Computed values

hybrid DFT (HSE06) predicts that Cu_Ca in CaGeO₃ perovskite (#62) (1/8 substitution) (remark: doubtful) has a theoretical maximum bandgap in the neighbourhood of the Fermi energy of 2.891 eV. hybrid DFT (HSE06) predicts that Inᵢ× in ordered In₀.₂₅Ga₀.₇₅As (#6) (32-site supercell) (remark: doubtful: a label or description may not fit the structure that was computed) has a theoretical maximum bandgap in the neighbourhood of the Fermi energy of 0.769 eV and a theoretical energy gap between occupied and unoccupied states of 0.000 eV. In the lab, In0.25Ga0.75As (alloy, F-43m) shows a band gap of 1.18 eV (film, strained on GaAs, optical measurement). GFN1-xTB (tight binding) gives Nb_Si (site 2 of 4) in 8H-SiC (dopant: Nb, 12.5%) a theoretical maximum bandgap in the neighbourhood of the Fermi energy of 0.271 eV and a theoretical energy gap between occupied and unoccupied states of 0.000 eV. Experiment gives undoped SiC (8H, P63mc) a band gap of 2.86 eV (indirect, exciton gap). hybrid DFT (HSE06) predicts that Te_S (site 2 of 4) in ordered Mg₀.₁₂₅Zn₀.₈₇₅S₀.₅Se₀.₅ (#8) (1/8 substitution) has a theoretical maximum bandgap in the neighbourhood of the Fermi energy of 2.617 eV and a theoretical energy gap between occupied and unoccupied states of 2.617 eV. DFT (r2SCAN) predicts that Si_Al (site 4 of 4) in Al₄GaIn₂P₇ (#8) (1/8 substitution) has a theoretical maximum bandgap in the neighbourhood of the Fermi energy of 1.675 eV and a theoretical energy gap between occupied and unoccupied states of 0.000 eV. hybrid DFT (HSE06) gives Y substituting for La (8-fold site) in La2SiO5 (P21/c) (1 in 8) a theoretical maximum bandgap in the neighbourhood of the Fermi energy of 6.205 eV and a theoretical energy gap between occupied and unoccupied states of 6.205 eV. In experiments on La2SiO5 (P21/c), the optical gap is 4.94 eV (undoped, indirect Tauc plot, diffuse reflectance). hybrid DFT (HSE06) predicts that a neutral F interstitial in RbAuF6 (R-3) (24-atom cell) has a theoretical maximum bandgap in the neighbourhood of the Fermi energy of 3.870 eV, a theoretical energy gap between occupied and unoccupied states of 3.870 eV, a total spin moment ms of the cell of 1 Bohr magnetons and a highest spin magnetic moment among all atomic sites of 0.764 Bohr magnetons. AM05 gives Sc₂S₃ (#70) a theoretical maximum bandgap in the neighbourhood of the Fermi energy of 0.966 eV and a theoretical energy gap between occupied and unoccupied states of 0.966 eV. Experimentally, it has a band gap of 2.8 eV. RS-DDH gives Ga2Al2P3As (P3m1) a theoretical maximum bandgap in the neighbourhood of the Fermi energy of 2.144 eV and a theoretical energy gap between occupied and unoccupied states of 2.144 eV. HSE06+D3(BJ) predicts that Se_Te (site 2 of 2) in BiTe₂Br₄ (#2) (1/8 substitution) has a theoretical maximum bandgap in the neighbourhood of the Fermi energy of 1.411 eV and a theoretical energy gap between occupied and unoccupied states of 1.411 eV. HISS predicts that v_O× (next to 1 Zn) in Zn₂CaNa₂O₄ (#12) (27-site supercell) has a theoretical maximum bandgap in the neighbourhood of the Fermi energy of 2.641 eV and a theoretical energy gap between occupied and unoccupied states of 2.641 eV. AM05 gives Sc substituting for V in MgVO3 (Cmcm) (1 in 8) (remark: doubtful: the cell's symmetry or starting geometry may have kept it from a lower structure) a theoretical maximum bandgap in the neighbourhood of the Fermi energy of 1.204 eV and a theoretical energy gap between occupied and unoccupied states of 0.000 eV. HSE06+D3(BJ) predicts that Br substituting for Cl (site 1 of 2) in Bi2STeCl2 (P3m1) (1 in 8) has a theoretical maximum bandgap in the neighbourhood of the Fermi energy of 1.545 eV and a theoretical energy gap between occupied and unoccupied states of 1.545 eV. N12 predicts that an ultrathin sheet of ThSrBr₆ has a theoretical maximum bandgap in the neighbourhood of the Fermi energy of 2.116 eV and a theoretical energy gap between occupied and unoccupied states of 2.116 eV. hybrid DFT (HSE06) predicts that Cd_Y in scheelite-type VYO₄ (1/4 substitution) has a theoretical maximum bandgap in the neighbourhood of the Fermi energy of 3.521 eV, a theoretical energy gap between occupied and unoccupied states of 0.236 eV, a total spin moment ms of the cell of 1 Bohr magnetons and a highest spin magnetic moment among all atomic sites of 0.272 Bohr magnetons. In experiments on undoped VYO4 (I41/amd), the band gap is 3.5 eV. mBEEF predicts that As_Se (3-fold site) in Sr₂GeSe₄ (#40) (1/16 substitution) (remark: doubtful) has a theoretical maximum bandgap in the neighbourhood of the Fermi energy of 0.908 eV. Measurements on undoped Sr2GeSe4 (Ama2) find a band gap of 2.0 eV (optical). hybrid DFT (HSE06) gives F_O (site 11 of 14) in La₂Si₂O₇ (#1) (1/28 substitution) (remark: doubtful: the k-mesh, or the interpolation on it, may be too coarse) a theoretical maximum bandgap in the neighbourhood of the Fermi energy of 5.215 eV, a theoretical energy gap between occupied and unoccupied states of 0.000 eV, a total spin moment ms of the cell of 0.000 Bohr magnetons and a highest spin magnetic moment among all atomic sites of 0.049 Bohr magnetons. hybrid DFT (HSE06) gives Zn substituting for Tl in TlBr (P63/mmc) (1 in 18) a theoretical maximum bandgap in the neighbourhood of the Fermi energy of 1.459 eV, a theoretical energy gap between occupied and unoccupied states of 0.957 eV, a total spin moment ms of the cell of 1 Bohr magnetons and a highest spin magnetic moment among all atomic sites of 0.190 Bohr magnetons. In the lab, undoped TlBr (Pm-3m) shows a band gap of 2.7 eV. HSEsol predicts that Si_Ge× (site 6 of 7) in ordered Ge₀.₈₇₅Si₀.₁₂₅ (#6) (32-site supercell) has a theoretical maximum bandgap in the neighbourhood of the Fermi energy of 0.511 eV and a theoretical energy gap between occupied and unoccupied states of 0.511 eV. DFT (r2SCAN) gives B_C in CoHgC₄N₄Se₄ (#82) (dopant: B, 12.5%) a theoretical maximum bandgap in the neighbourhood of the Fermi energy of 0.800 eV and a theoretical energy gap between occupied and unoccupied states of 0.441 eV. DFT-PBEsol predicts that Ga4AlAs5 (I-4m2) has a theoretical maximum bandgap in the neighbourhood of the Fermi energy of 0.672 eV and a theoretical energy gap between occupied and unoccupied states of 0.672 eV. In the lab, Al0.2Ga0.8As (alloy, F-43m) shows a band gap of 1.76 eV (film, low temperature, -400 mV bias, photocurrent onset). optB88-vdW predicts that Rb3KAg2Sb2 (Pm) has a theoretical maximum bandgap in the neighbourhood of the Fermi energy of 1.179 eV and a theoretical energy gap between occupied and unoccupied states of 1.179 eV. r²SCANh predicts that BaSi₇P₁₀ (#1) has a theoretical maximum bandgap in the neighbourhood of the Fermi energy of 1.511 eV and a theoretical energy gap between occupied and unoccupied states of 1.511 eV. hybrid DFT (HSE06) gives HfPbSc₂O₆ (#146) a theoretical maximum bandgap in the neighbourhood of the Fermi energy of 4.301 eV and a theoretical energy gap between occupied and unoccupied states of 4.301 eV.